DFT results

crystal	space group	system	experiment	theory	theoretical E$_{g}$ (direct) [eV]
orthorhombic SrPbO$_{3}$	-	with r2SCAN cell and atomic positions	band gap = 1.76 eV (optical)	DFT-HSE06	1.38
zinc-blende AlP	F-43m	with r2SCAN cell and atomic positions	smallest direct gap = 3.6 eV (298 K, at zone centre)	G0W0 from HSE06	4.61
Ba$_{2}$YGaTe$_{5}$	Cmc2$_{1}$	-	band gap = 1.08 eV (powder, diffuse reflectance)	B3LYP	1.55
hexagonal Na$_{3}$Sb	P6$_{3}$/mmc	at the r2SCAN+rVV10 geometry	band gap = 1.1 eV (hexagonal, Na3As type, n-type)	CAM-B3LYP	3.33